{"formula": "Ge5S2SeTe2", "sg": "I4mm", "xc": "DFT-HSE06", "remark": "doubtful", "energy at which optical absorption first reaches 10 per micrometre [eV]": 0.998}
{"formula": "BiIn5S9", "sg": "Cm", "xc": "r2SCAN+D3(BJ)", "volume [Å³/atom]": 23.2}
{"formula": "Nb3B4", "sg": "Immm", "case": "+2% isotropic strain within the (100) plane", "xc": "DFT-HSE06", "calculated energy gap [eV]": 0.00, "measured": "unstrained Nb3B4 (Immm): band gap = 0 eV (metallic, no gap)"}
{"formula": "Pt2Ag6Mn", "sg": "Immm", "case": "FM", "xc": "DFT-PBEsol", "volume [Å³/atom]": 15.9}
{"formula": "C14H10Br4FeS9", "sg": "P-1", "case": "P = 2 GPa", "xc": "rVV10", "net magnetic moment μ [μB/atom]": 0.13}
{"formula": "CrMoIr2", "sg": "P2/m", "case": "on the lattice of CrFeIr2", "xc": "LDA (VWN)", "mean density of states in a window of roughly ±0.2 eV centred on E_F [states/eV per atom]": 0.698}
{"formula": "Au4ScAs2", "sg": "P4_2/mnm", "xc": "DFT-HSE06", "mean density of states in a window of roughly ±0.4 eV centred on E_F [states/eV per atom]": 0.256}
{"formula": "monoclinic Al2SrO4", "case": "-0.5% isotropic strain within the (010) plane", "xc": "DFT-PBEsol", "volume [Å³/atom]": 13.6, "measured": "unstrained Al2SrO4 (P21): volume = 13.71 Å³/atom (diffraction)"}